Simulation summary

[PBEsol] N3 Si1 Ti4 in P6₃/mmc: enthalpy of formation = -1.64 eV atom⁻¹
[optB86b-vdW] BiTe in P-3m1: enthalpy of formation = -0.19 eV atom⁻¹; vs observed: formation enthalpy -34 kJ/mol (298 K, EMF of concentration cells)
[r2SCAN] Al1 C1 Ta3 in Pm3̄m: enthalpy of formation = -0.14 eV atom⁻¹
[r2SCAN] Ga5 Pr1 in I4/mmm, spin-restricted: enthalpy of formation = -0.43 eV atom⁻¹
[r2SCAN] alpha-Ta2C in P-3m1: enthalpy of formation = -0.70 eV atom⁻¹; vs observed: formation enthalpy -51 kcal/mol (298 K)
[r²SCAN+rVV10] As2 O3 in P2₁: enthalpy of formation = -1.29 eV atom⁻¹; vs observed: As2 O3 (phase not stated): formation enthalpy -157 kcal/mol (298 K)
[r2SCAN] Ca2 O8 Ti3 in C2/m: enthalpy of formation = -3.42 eV atom⁻¹
[r²SCAN+rVV10] ordered Mg₀.₄Cd₀.₂Zn₀.₄Te in I4̄m2: enthalpy of formation = -0.71 eV atom⁻¹
[r²SCAN+rVV10] Ge1 Po7 Sb4 in P3̄m1: enthalpy of formation = -0.02 eV atom⁻¹
[HSE06] ordered HgGeAs₁.₅P₀.₅ in C2: enthalpy of formation = -0.02 eV atom⁻¹
[r2SCAN] SrHfP2 in R-3m: enthalpy of formation = -1.40 eV atom⁻¹
[r2SCAN] B3 In1 O9 Sr3 in R3̄: enthalpy of formation = -2.86 eV atom⁻¹
[r2SCAN] Ga1 Mn2 Si1 in I4mm: enthalpy of formation = -0.12 eV atom⁻¹
[r2SCAN] VO₂(B): enthalpy of formation = -2.64 eV atom⁻¹; vs observed: VO2 (P21/c): formation enthalpy -717.6 kJ/mol (298.15 K)
[PBEsol] V2Ru3In in P4/mmm: enthalpy of formation = -0.22 eV atom⁻¹
[HSE06+D3] Br2 F1 O1 P1 in P2₁/c: enthalpy of formation = -1.39 eV atom⁻¹
[r2SCAN] Al1 Nb1 O6 Sr2 in Fm3̄m: enthalpy of formation = -3.29 eV atom⁻¹
[r2SCAN] Li3 Rh2 Sn3 in R3m: enthalpy of formation = -0.48 eV atom⁻¹
[r²SCAN+rVV10] In2 O6 Sn1 Zn1 in R3: enthalpy of formation = -1.84 eV atom⁻¹
[r2SCAN] Mg2Pt3O8 in P63mc: enthalpy of formation = -1.34 eV atom⁻¹
[r²SCAN+U] Cu2ZnO4 in I41/amd: enthalpy of formation = -0.88 eV atom⁻¹
[r2SCAN] Al3 N5 Sr3 in P1̄: enthalpy of formation = -1.29 eV atom⁻¹
[r2SCAN] Ag1 Au1 O2 in P2₁/c: enthalpy of formation = -0.22 eV atom⁻¹
[r2SCAN] RuSi2 in Cmce: enthalpy of formation = -0.56 eV atom⁻¹; vs observed: RuSi2 (phase not stated): formation enthalpy -16 kcal/mol, or -0.231 eV/atom (298 K)
[r2SCAN] La2 Ru1 in Pnma: enthalpy of formation = -0.32 eV atom⁻¹
[r2SCAN] BeSiAsP in Cc: enthalpy of formation = -0.37 eV atom⁻¹
[r2SCAN] Co4 Y3 in Immm: enthalpy of formation = -0.10 eV atom⁻¹
[HSE06] Cu3 O6 Sc1 in Cmmm: enthalpy of formation = -1.13 eV atom⁻¹
[r2SCAN] Ba1 I3 Rb1 in R3̄: enthalpy of formation = -1.92 eV atom⁻¹
[HSE06] Ca3 Fe1 O6 Rh1 in R3̄c: enthalpy of formation = -2.28 eV atom⁻¹
[r2SCAN] Ta3W13 in Amm2: enthalpy of formation = -0.07 eV atom⁻¹
[PBEsol] Ge2 Sc7 Te2 in Imm2: enthalpy of formation = -0.88 eV atom⁻¹